When bulk MgMoO4 (C2/m) is measured, the band gap is 4.97 eV (single crystal, optical absorption edge). At the HSE06+D3 level, a two-dimensional crystal of MgMoO4 [C2/c] (2 layers) shows a calculated band gap of 4.8 eV.
According to hybrid DFT (HSE06), a (001) film of HfAg (about 13 Å thick, with Ti for the outermost Hf) has a calculated band gap of 0.0 eV.
At the hybrid DFT (HSE06) level, a sheet of CaSn2Br6 [C2/m] (2 layers) shows a calculated band gap of 3.3 eV.
At the hybrid DFT (HSE06) level, Ag3Sn4 [C2/m] shows a calculated band gap of 0.0 eV.
At the PBEsol+D3(BJ) level, a two-dimensional crystal of Ga6Te5Se [Cm] (1 layer) shows a calculated band gap of 1.5 eV.
According to TASK, ordered Cs0.5K0.5TlSe2 [I422] has a calculated band gap of 1.9 eV.
According to DFT (PBEsol), Ta6FeAlGa [P-6] has a calculated band gap of 0.0 eV.
At the AM05 level, the (010) surface plane of Co2PtNi4 [Imm2] (5.2 Å film) shows a calculated band gap of 0.0 eV.
At the hybrid DFT (HSE06) level, the (100) surface of Au4Cu5Zn [C2/m] (13.4 Å film) shows a calculated band gap of 0.0 eV.
According to r2SCAN+SOC, SrZn3 [Pmmn] has a calculated band gap of 0.0 eV.
As measured, SnO2 (rutile, P42/mnm) has a band gap of 3.6 eV (single crystal). According to GW (G₀W₀@r2SCAN), SnO2 [Pnma] has a calculated band gap of 2.7 eV.
According to AM05, a thin (100)-oriented layer of YMn2GeSi (about 8 Å thick, with Re for the outermost Mn) has a calculated band gap of 0.0 eV.